apatite pentacalcium fluoride triphosphate
functional: r²SCANh
cell parameter a: 9.351 Å
lattice constant c: 6.857 Å
measured: a = 9.368, c = 6.884 Å (hexagonal)

CaV2O6 (calcium metavanadate) [C2/m]
functional: revPBE
remark: it relaxed far from the starting structure
cell parameter a: 11.018 Å
b-axis lattice constant: 3.678 Å
lattice constant c: 7.290 Å
beta: 99.98 deg
measured: a = 10.063, b = 3.674, c = 7.04 Å (powder, synchrotron X-ray diffraction, on the paper's own axes)